Computed values

[SevenNet-l3i5 (machine-learned potential)] CrNbN2 [R-3m, no. 166]: B0 = 225 GPa
[PBE0@PBE] ZnI2O6 [P2_1, no. 4]: computed Eg = 5.49 eV [experimental value: band gap = 3.9 eV (powder, optical absorption edge)]
[PBEsol] In2AlP3 [I-4m2, no. 119]: mean atomic volume = 23.6 Å³ per atom
[optB86b-vdW] NbTaC2 [P4/mmm, no. 123] (remark: without LO-TO splitting): highest optical phonon frequency at Γ = 604 cm⁻¹
[r2SCAN] KI [Fm-3m], at 4.5 GPa: computed Eg (direct) = 5.213 eV [experimental value: KI (Fm-3m) at ambient pressure: optical gap = 5.8 eV (lowest absorption peak)]
[PBE] Ga4PAs3 [P3m1, no. 156], pressurized to 4.5 GPa: (V − V0)/V0 = -5.893 %
[LDA] Li2BiH5 [I4/m, no. 87] (remark: without LO-TO splitting): highest optical phonon frequency at Γ = 1529 cm⁻¹
[HSE06@PBE] KLaHf2O6 [Fm-3m, no. 225], pressurized to 3 GPa: computed Eg = 4.97 eV
[rev-vdW-DF2] CdGeS2 [I4/mcm]: mean atomic volume = 25.9 Å³ per atom
[PBE] CdHgBe2S4 [P3m1, no. 156]: conduction-band effective mass = 0.19 mₑ
[PET-OMat-S (machine-learned potential)] RuIrNi [I4mm, no. 107]: mean atomic volume = 13.1 Å³ per atom
[PBEsol] Nb2ZrN3 [P2/m, no. 10]: D(E) averaged from about 0.4 eV below to about 0.4 eV above EF = 0.411 states/eV per atom
[PBEsol] PtAgCuAl [Pmmm], +2% biaxial strain in the (001) plane: a = 3.650 Å, lattice constant b = 3.948 Å, length of lattice vector c = 3.994 Å, density = 11.35 g/cc, mean NN distance = 2.688 Å, shortest center-to-vertex distance in the Ag coordination polyhedron = 2.688 Å
[Tersoff (force field)] SiGe [P-6m2], -0.8% uniaxial strain along [11-20] (remark: without LO-TO splitting): highest optical phonon frequency at Γ = 513 cm⁻¹ [experimental value: Si0.5Ge0.5 (diamond-type random alloy, Fd-3m): highest zone-centre phonon = 490 cm⁻¹ (film, 300 K, Raman scattering)]
[PBEsol] K2BiSbF12 [Cmmm, no. 65], uniaxial strain ∥ [100]: -1.5%: computed Eg = 3.07 eV
[PBEsol] TiNbO4 [Pmma], -2.25% uniaxial strain along [010], other dimensions held (remark: doubtful: the average over energy may be far from the value at the Fermi level itself, and can even change the other way): D(E) averaged from about 0.4 eV below to about 0.4 eV above EF = 0.593 states/eV per atom
[LDA] NaCl-type thallium monoiodide, (001) plane strained biaxially by +0.5%: average electronic part of the relative permittivity = 5.767 [experimental value: unstrained TlI (Cmcm): electronic permittivity = 7.7 (square of refractive index, labelled sodium D line)]
[revTPSS] β-Sn [I41/amd], +2% biaxial strain in the (001) plane, other dimensions held: D(E) averaged from about 0.2 eV below to about 0.2 eV above EF = 0.485 states/eV per atom, average vF = 12.75 10⁵ m/s
[MACE-MPA-0+D3(BJ) (machine-learned potential)] cubic perovskite lead(II) titanate, pressurized to 2.5 GPa: mean atomic volume = 12.2 Å³ per atom [experimental value: PbTiO3 (P4mm) at ambient pressure: volume = 12.62 Å³/atom (298 K, diffraction)]
[MACE-MPA-0 (machine-learned potential)] Fe2Co2PtNi [P4mm, no. 99]: mean atomic volume = 12.3 Å³ per atom
[PBEsol] InAlPAs [Pmm2, no. 25], (001) plane strained biaxially by +0.75%: computed Eg (direct) = 1.014 eV
[PBE] Li2ZrTeO6 [R3, no. 146], (0001) plane strained biaxially by +0.8%: a = 5.266 Å, length of lattice vector c = 13.94 Å, density = 4.892 g/cc, mean NN distance = 1.979 Å, shortest center-to-vertex distance in the Li coordination polyhedron = 2.033 Å, largest Li–ligand distance in the first coordination shell = 2.035 Å [experimental value: unstrained Li2ZrTeO6 (R3): a = 5.172, c = 13.847 Å (diffraction)]
[MACE-MPA-0 (machine-learned potential)] ZrS2, sheet, -1% biaxial strain in its plane: minimum optical phonon frequency ω_min at the Γ point (imaginary modes negative) = 180.2 cm⁻¹
[PBE+D3(BJ)] AlB7As8 [Fmm2, no. 42] (remark: doubtful: the gap is so narrow that the bands may be inverted): conduction-band effective mass = 0.27 mₑ